Simulation summary

Calculations on a 2D slab of BiSb₃SeSTe₄ with TPSS yield a directionally averaged hole effective mass (harmonic mean) of 0.599 m_0 and an E$_{mix}$ (reference: BiSb$_{3}$Se$_{2}$Te$_{4}$ and BiSb$_{3}$S$_{2}$Te$_{4}$ sheets of the same type) of 1.396 meV per atom.
Calculations on a sheet of BiSbSeTe$_{2}$ with DFT (r2SCAN) (remark: doubtful) yield an electron affinity (EA) of 4.01 eV.
With DFT (PBEsol), we obtain for the point defect Zn$_{In}$ in CuPt-ordered In$_{0.5}$Ga$_{0.5}$As in R3m, rhombohedral (-1% (0001) biaxial strain ({111} of the parent cubic lattice), 25% Zn-doped) a theoretical HOMO-LUMO gap of 0.000 eV.
With DFT-LDA, we obtain for the (11$\bar{2}$0) facet of trigonal ordered W$_{0.5}$Mo$_{0.5}$N in P3m1, trigonal (5.8 Å thin film) a surface energy of 1.76 J m⁻².
With DFT (PBE), we obtain for the (11$\bar{2}$0) facet of hexagonal NiAl$_{7}$ in P$\bar{6}$m2, hexagonal (5.7 Å thin film) a theoretical band-gap energy of 0.00 eV.
Calculations on C substituting for N (next to 4 Hf and 2 Zr) in HfZrN2 in P-1 (1 in 16) with DFT (PBE) yield an average DOS within approximately ±0.4 eV of the Fermi level of 0.310 states/eV per atom.
Calculations on InGaSeTe in R3m with HSE06@PBE yield a theoretical band-gap energy of 1.05 eV.
With DFT-LDA, we obtain for monoclinic Mo$_{4}$S$_{3}$Te$_{4}$Se in Pm, monoclinic an E$_{f}$ of -0.59 eV atom⁻¹.
Experimentally, undoped KBe2BO3F2 (R32) has an optical gap of 9.7 eV (7 K, lowest). Calculations on a neutral Li interstitial in KBe2BO3F2 in R32 (36-atom cell) with r2SCAN+rVV10 yield a theoretical widest band gap in the vicinity of the Fermi level of 6.565 eV and a theoretical HOMO-LUMO gap of 0.000 eV.
Calculations on rhombohedral ZnSiSb$_{2}$ in R3m, rhombohedral with PET-OMat-S (machine-learned potential) yield an E$_{f}$ of 0.10 eV atom⁻¹.
With r2SCAN+D3(BJ), we obtain for a sheet of monoclinic WMoS$_{2}$Se$_{2}$ in Cm, monoclinic (1-layer) a conduction-band effective mass of 0.42 m_0.
With DFT (PBEsol), we obtain for the (010) facet of orthorhombic TiTaMo$_{2}$ in Imm2, orthorhombic (4.4 Å thin film) a work function Φ of 4.50 eV.
Calculations on a neutral W-on-Ta antisite in Ta2W2CN3 in Cmm2 (32-atom cell) with DFT (r2SCAN) yield an average DOS within approximately ±0.4 eV of the Fermi level of 0.274 states/eV per atom.
With PBE+D4, we obtain for a sheet of orthorhombic GaTeCl in Pnnm, orthorhombic (2L) a valence band maximum below the vacuum level of 6.53 eV.
With HSEsol, we obtain for vanadium substituting for Sn in trigonal HfSnS$_{4}$ in P$\bar{3}$m1, trigonal (1 of 4 replaced) (remark: doubtful: the step to a band edge, which was taken from another method's bands, may not hold here) a theoretical HOMO-LUMO gap of 0.000 eV.
With DFT (PBEsol), we obtain for orthorhombic ordered Sn$_{0.5}$Si$_{0.5}$O$_{2}$ in Cmmm, orthorhombic a static dielectric constant κ of 12.8.
With DFT (PBEsol), we obtain for the (110) surface of L10 FePd in P4/mmm (9.4 Å film) a nearest-neighbor distance averaged over all atoms of 2.576 Å, a distance between the top and bottom atomic planes of the slab of 7.578 Å and a shortest nearest-neighbor distance of 2.533 Å.
With PBE+D3(BJ), we obtain for a sheet of WMoSe4 in C2/m (3 layers) an electron affinity (EA) of 3.94 eV.
Calculations on monoclinic HfTiGeSi$_{3}$ in C2, monoclinic with PET-OMat-S (machine-learned potential) yield an E$_{f}$ of -0.45 eV atom⁻¹.
Calculations on orthorhombic Hf$_{5}$Zr$_{2}$N$_{7}$ in Immm, orthorhombic with DFT-LDA yield an average DOS within approximately ±0.4 eV of the Fermi level of 0.303 states/eV per atom.
With DFT (PBEsol), we obtain for rhombohedral InAlS$_{3}$ in R3c, rhombohedral a lattice parameter a of 6.297 Å, a c-axis length of 16.81 Å, a ρ$_{calc}$ of 4.106 g/cc, a nearest-neighbor distance averaged over all atoms of 2.421 Å and a shortest nearest-neighbor distance of 2.395 Å.
Calculations on a sheet of monoclinic ordered W$_{0.5}$Mo$_{0.5}$S$_{2}$ in Cm, monoclinic (2L) with r2SCAN+D3(BJ) (remark: doubtful) yield a valence band maximum below the vacuum level of 5.52 eV.
With DFT (PBEsol), we obtain for the (11-20) surface of MoSiC2 in P63mc (7.7 Å film) an average DOS within approximately ±0.2 eV of the Fermi level of 0.514 states/eV per atom.
Calculations on the (100) surface of BaFe2S4 in I4/m (7.3 Å film) with DFT-LDA (remark: doubtful) yield a work function Φ of 4.70 eV.
With rev-vdW-DF2, we obtain for the point defect Ga$_{Si}$ (next to 3 Si and 1 Sn) in trigonal ordered Si$_{0.5}$Ge$_{0.25}$Sn$_{0.25}$ in P3m1, trigonal (dopant: Ga, 25%) an average DOS within approximately ±0.4 eV of the Fermi level of 0.222 states/eV per atom.
With DFT (r2SCAN), we obtain for a sheet of monoclinic HfPtSe$_{2}$Te$_{2}$ in Pm, monoclinic (2L) an average DOS within approximately ±0.2 eV of the Fermi level of 0.190 states/eV per atom.
Calculations on the (10-10) surface of hcp Ag in P63/mmc (9.9 Å film) with revPBE (remark: doubtful) yield an average DOS within approximately ±0.2 eV of the Fermi level of 0.245 states/eV per atom.
Calculations on the (010) facet of orthorhombic ordered Mg$_{0.5}$Zn$_{0.5}$O in Pmc2$_{1}$, orthorhombic (11.2 Å thin film) with PET-OMat-S+D3(BJ) (machine-learned potential) yield a surface energy of 1.54 J m⁻².
With DFT (PBE), we obtain for the (110) facet of orthorhombic Fe$_{2}$PtPd in Pmmm, orthorhombic (8.8 Å thin film) a net magnetization of 1.69 μB/atom.
Calculations on tetragonal Mo$_{2}$Cr in I4/mmm, tetragonal with DFT (PBE) yield an E$_{f}$ of 0.07 eV atom⁻¹.
With HSE06@PBE, we obtain for tetragonal Cs$_{2}$LiGaCl$_{6}$ in P4/mmm, tetragonal a theoretical band-gap energy of 2.06 eV.
In experiments on LuAlO3 (Pnma), the refractive index is 1.94 (single crystal, at 365 nm, Ce-activated). Calculations on rhombohedral LuAlO$_{3}$ in R3c, rhombohedral with DFT (PBEsol) yield an ε$_{∞}$ (isotropic average) of 3.992, a n$_{avg}$ (long-wavelength limit, mean over directions) of 1.998 and a Δn (n$_{e}$ − n$_{o}$) of -0.043.